rSCAN gives orthorhombic MgO<sub>3</sub>V (space group Cmcm) ([001] axis strained by -3%, remaining dimensions unchanged) a calculated band-gap energy of 1.78 eV.

HISS predicts that trigonal B<sub>2</sub>Hf<sub>3</sub>S<sub>2</sub>Zr (space group P3m1) has a calculated band-gap energy of 0.00 eV.

HSE06+D3(BJ) predicts that NS2O (space group P-1) (at 4 GPa) has a calculated band-gap energy of 2.51 eV.

B1WC gives LiAlTe2 (space group P-3m1) a calculated band-gap energy of 1.29 eV.

HISS+SOC predicts that Cs2SrF4 (space group I4/mmm) (-0.5% biaxial strain in the (001) plane) has a calculated band-gap energy of 8.64 eV.

HISS predicts that orthorhombic Ge<sub>4</sub>MoZr (space group Cmmm) (in the unit cell of WMoGe<sub>4</sub>) has a calculated band-gap energy of 0.00 eV.

HSE06 predicts that tetragonal Ga<sub>2</sub>LuZn (space group P4/mmm) has a calculated band-gap energy of 0.00 eV.

HSE06 gives Sn2STe (space group Pmn21) (on the lattice of Ge2STe) a calculated band-gap energy of 0.00 eV.

PBEsol gives tetragonal Al<sub>2</sub>BiP (space group I-42d) a calculated band-gap energy of 0.83 eV.

WC predicts that trigonal AuPt<sub>2</sub> (space group P-3m1) has a calculated band-gap energy of 0.00 eV.

HISS gives hexagonal Ca<sub>2</sub>CuP<sub>2</sub>Pd (space group P-6m2) a calculated band-gap energy of 0.00 eV.

r2SCAN+SOC gives orthorhombic AlGaPd<sub>2</sub> (space group Cmcm) a calculated band-gap energy of 0.00 eV.

PBEsol predicts that tetragonal BiGa<sub>2</sub>Rh<sub>4</sub>SbV<sub>4</sub> (space group I-4) has a calculated band-gap energy of 0.19 eV.

HSE06 predicts that rhombohedral AlAs<sub>2</sub>Ga<sub>3</sub>Sb<sub>2</sub> (space group R3m) has a calculated band-gap energy of 0.27 eV.

HSE06 gives α-zinc diphosphide (space group P4<sub>3</sub>2<sub>1</sub>2) (+3% biaxial (001) strain at constant perpendicular cell length) a calculated band-gap energy of 2.20 eV. Experiment gives unstrained ZnP2 (P43212) a band gap of 2.1 eV (single crystal, indirect gap).

PBEsol+DMFT predicts that ZnV2O6 (space group C2) (-0.75% biaxial strain in the (100) plane) has a calculated band-gap energy of 2.87 eV. In the lab, unstrained ZnV2O6 (C2/m) shows a band gap of 2.09 eV (powder, diffuse reflectance).

HSE06 gives hexagonal AgKTe (space group P6<sub>3</sub>/mmc) a calculated band-gap energy of 1.30 eV.

GW (G0W0@PBEsol) predicts that rhombohedral CdK<sub>4</sub>P<sub>2</sub> (space group R-3m) has a calculated band-gap energy of 1.77 eV.

PBEsol predicts that tetragonal CHf<sub>2</sub>InZr (space group P4/mmm) has a calculated band-gap energy of 0.00 eV.

LDA gives LiYPtPb (space group F-43m) (on the lattice of LiYPtSn) a calculated band-gap energy of 0.79 eV.

HLE16 predicts that rhombohedral Au<sub>2</sub>BiCl<sub>6</sub>Li (space group R-3) has a calculated band-gap energy of 3.51 eV.

DSH gives cubic I<sub>6</sub>K<sub>2</sub>LiY (space group Fm-3m) a calculated band-gap energy of 5.34 eV.

HSE06 predicts that rhombohedral AgCLa<sub>2</sub> (space group R-3m) (in the unit cell of Y<sub>2</sub>AgC) has a calculated band-gap energy of 0.00 eV.

B3PW91 gives cubic AsRuTa (space group F-43m) (+3% biaxial (111) strain at constant perpendicular cell length) a calculated band-gap energy of 1.25 eV.

PBE0 predicts that AlN (space group Fm-3m) (+1.6% uniaxial strain along [111], other dimensions held) has a calculated band-gap energy of 6.46 eV. In experiments on unstrained AlN (P63mc), the band gap is 6.1 eV.

TM predicts that Mg2ZnO3 (space group I4/mmm) (-0.8% uniaxial strain along [001]) has a calculated band-gap energy of 2.51 eV.

HSE06 gives orthorhombic AlBaGaSe<sub>4</sub> (space group Ama2) (+1.5% uniaxial deformation along [001]) a calculated band-gap energy of 3.37 eV.

PBEsol gives La6MoO12 (space group R-3) (at 6 GPa) a calculated band-gap energy of 2.39 eV.

PBEsol predicts that tetragonal Au<sub>2</sub>B<sub>2</sub>Ba (space group I4/mmm) has a calculated band-gap energy of 0.00 eV.

vdW-DF3-opt1 predicts that Ta4W (space group I4/m) has a calculated band-gap energy of 0.00 eV.

rSCAN predicts that tetragonal AgBr<sub>2</sub>Rb<sub>3</sub> (space group I4/mmm) has a calculated band-gap energy of 2.03 eV.

HSE06 predicts that rhombohedral InLaS<sub>2</sub> (space group R3m) has a calculated band-gap energy of 2.09 eV.